First-principles data

Formula, Method, Isotropic shear modulus [GPa], Polycrystalline elastic modulus E [GPa], ν_iso, C11 [GPa], C12 [GPa], C13 [GPa], experiment
AlB2-type tantalum diboride, RPBE, 188, 464, 0.237, 575, 140, 200, "shear modulus = 228 GPa (powder), Young's modulus = 550 GPa"